Computed values

ScBeCH (P63mc, hexagonal) by r2SCAN → calculated band gap 0.00 eV
Zr7CN8 (C2/m, monoclinic) by HSE06 → calculated band gap 0.57 eV
Bi3RhCa3 (Cmcm, orthorhombic) by r2SCAN → calculated band gap 0.00 eV
CdAg2GeTe4 (I-4, tetragonal) by r2SCAN+rVV10 → calculated band gap 0.36 eV
VFeCuO5 (Pnma, orthorhombic) by HSE06 → calculated band gap 3.20 eV
ordered Ba0.375Sr0.625Si2 (Pm, monoclinic), start: r²SCAN by GW (G0W0@r2SCAN) → calculated band gap 1.39 eV
InSe (I4/m) by G0W0 with spin-orbit coupling → calculated band gap 2.29 eV; vs lab value: InSe (layered bulk crystal, polytype not specified, R3m): band gap 1.35 eV (optical transmission)
InY3BaSi2 (Pmmn, orthorhombic) by r2SCAN → calculated band gap 0.00 eV
TiMn2Se4 (Cmmm, orthorhombic) by HSE06 → calculated band gap 0.38 eV
PtCo2B (Cmcm, orthorhombic) by r2SCAN → calculated band gap 0.00 eV
NbNa2Se3 (P-31m, trigonal) by r2SCAN+rVV10 → calculated band gap 0.00 eV
AlGaTeS (P63mc, hexagonal) by r2SCAN+rVV10 → calculated band gap 0.88 eV
Pd2CdPb (Fm-3m) by HSE06 → calculated band gap 0.00 eV
ordered K0.75Li0.25Ge (Pnma, orthorhombic) by HSE06 → calculated band gap 1.70 eV
double perovskite ScCa2SbO6 by DD-r2SCANH with spin-orbit coupling → calculated band gap 7.07 eV
InCo3Sc3Ge2 (P-62m, hexagonal) by r2SCAN → calculated band gap 0.00 eV
TiGaAsO6 (Pna21, orthorhombic) by r2SCAN+rVV10 → calculated band gap 2.54 eV
SnMnZn2O6 (P-31c, trigonal) by r2SCAN+U+rVV10 → calculated band gap 2.77 eV
half-Heusler PbPtZr by HSE06 → calculated band gap 1.10 eV
MnHgTe (P4/nmm, tetragonal) by r2SCAN+rVV10 → calculated band gap 0.33 eV
Ru2P2Se (Pmn21, orthorhombic) by r2SCAN+rVV10 → calculated band gap 0.00 eV
RuBi2O5 (P21/c, monoclinic) by r2SCAN → calculated band gap 0.29 eV
Hf2CaSrO6 (Pmc21, orthorhombic) by r2SCAN → calculated band gap 4.91 eV
Mg2Cd5FeSn4O16 (C2) by r2SCAN+U → calculated band gap 0.50 eV
PdH2S4O14 (P21/c, monoclinic) by HSE06 → calculated band gap 3.43 eV
VBa2O4 (I4/mmm, tetragonal) by r2SCAN+U → calculated band gap 1.17 eV
Ca4Ga5As (P21/m) by r2SCAN → calculated band gap 0.00 eV
Mn3Fe4 (I4/mmm) by r2SCAN → calculated band gap 0.00 eV
Ba4Zr3Ti(BO3)8 (R-3c) by HSE06 → calculated band gap 4.72 eV
YAuF6 (P21/c) by r2SCAN → calculated band gap 2.69 eV
Nb4Sr5O15 (P-3c1, trigonal) by r2SCANh → calculated band gap 4.26 eV; vs lab value: optical gap 4.04 eV (at an unstated temperature, from the onset of diffuse reflectance, on a powder)
WRu3 (Pmm2) by r2SCAN → calculated band gap 0.00 eV